DFT results

CdHgSSe (space group Pmm2); r2SCAN; volume per atom: 27.5 A^3/atom
SnGaSb (space group P-3m1); LDA; lowest Γ-point phonon frequency excluding acoustic modes (imaginary reported as negative): 32.96 cm-1
barium orthogermanate (Ba2GeO4) (space group I4/mmm); LDA (remark: without LO-TO splitting); highest Γ-point phonon frequency: 533 cm-1
cubic Pt3Zr; PBEsol (remark: without LO-TO splitting); highest Γ-point phonon frequency: 178 cm-1
Zn2Pd4Mg3 (space group P-3m1); PBEsol; electrical resistivity at 300 K: 9.1 uOhm cm
Au3Na2KSbP (space group R3m), (0001) in-plane biaxial strain of -0.8%; PET-OMat-S (machine-learned potential); lowest Γ-point phonon frequency excluding acoustic modes (imaginary reported as negative): 35.93 cm-1
Cu2Au2Ag (space group C2/c); PBEsol; enthalpy of formation: -0.01 eV/atom
spinel MgV2O4 (space group Fd-3m), -1.6% uniaxial strain along [001]; rev-vdW-DF2+U (remark: not the ground state); density of states N(E) averaged over approximately E_F ± 0.4 eV: 0.438 states/eV per atom; spin polarization around the Fermi energy: 100 %; maximum spin magnetic moment on a single atom: 1.894 μB [experiment: MgV2O4 (Fd-3m): ordered moment = 0.47 μB (for V, the component along c, at a low temperature, by neutron diffraction, on a single crystal)]
rock-salt rubidium iodide (space group Fm-3m); GLLB-SC; calculated bandgap: 7.32 eV [experiment: band gap = 6.1 eV (rocksalt)]
GaAuSe2 (space group P4_2/m); r2SCAN; cell parameter a: 6.203 Å; cell parameter along the c axis: 6.402 Å; mass density: 5.726 g cm⁻³; average nearest-neighbor distance: 2.432 Å; average bond length from Au to its 2 closest atoms: 2.426 Å
Ga2Co2La (space group I4/mmm); LDA; density of states N(E) averaged over approximately E_F ± 0.2 eV: 0.553 states/eV per atom
Cd2MgSe2Te (space group Cmc2_1); PBEsol; lowest Γ-point phonon frequency excluding acoustic modes (imaginary reported as negative): 25.46 cm-1; orientation-averaged phonon thermal conductivity at 300 K: 2.952 W/(m·K); average lattice thermal conductivity of the isotopically pure crystal at 300 K: 3.000 W/(m·K)